How well do first-principles methods describe L12 NaPb3?

Volume. Calculations give 29.35 Å³/atom with PET-MAD-S 1.6 (machine-learned potential), 28.65 Å³/atom with r2SCAN+rVV10, 26.82 Å³/atom with LDA, 29.28 Å³/atom with AM05, 29.4 Å³/atom with rSCAN, 29.34 Å³/atom with vdW-DF-cx, 29.28 Å³/atom with r2SCAN, 29.83 Å³/atom with MACE-MPA-0 (machine-learned potential), 28.59 Å³/atom with PET-OMAD-S (machine-learned potential), 28.54 Å³/atom with PBE+D3(BJ), 28.52 Å³/atom with PBEsol, 30.23 Å³/atom with PBE, 30.31 Å³/atom with PET-OMat-S (machine-learned potential) and 28.63 Å³/atom with SCAN. In the lab it is 29.13 Å³/atom (diffraction).

Superconducting temperature. Calculations give 4.3 K with isotropic Eliashberg theory in PBEsol and 4.4 K with anisotropic Eliashberg theory in PBEsol. Experiment gives 5.62 K (cubic, has a homogeneity range).

Lattice constant a. Calculations give 4.85 Å with PBEsol. In the lab it is 4.888 Å, 4.884 Å (AuCu3 I type (L1_2)), 4.88 Å (fcc) and 4.87 Å (L1_2).

Band gap. Calculations give 0.00 eV with LDA (VWN), 0.00 eV with SCAN, 0.00 eV with PBEsol, 0.00 eV with PBE, 0.00 eV with r2SCAN+rVV10, 0.00 eV with r2SCAN, 0.00 eV with WC, 0.00 eV with WC+SOC, 0.00 eV with vdW-DF-cx, 0.00 eV with PBE+D3(BJ), 0.00 eV with rSCAN, 0.00 eV with revPBE+D3(BJ), 0.00 eV with AM05 and 0.00 eV with LDA. Measurements give 0 eV (cubic, a metal, no gap).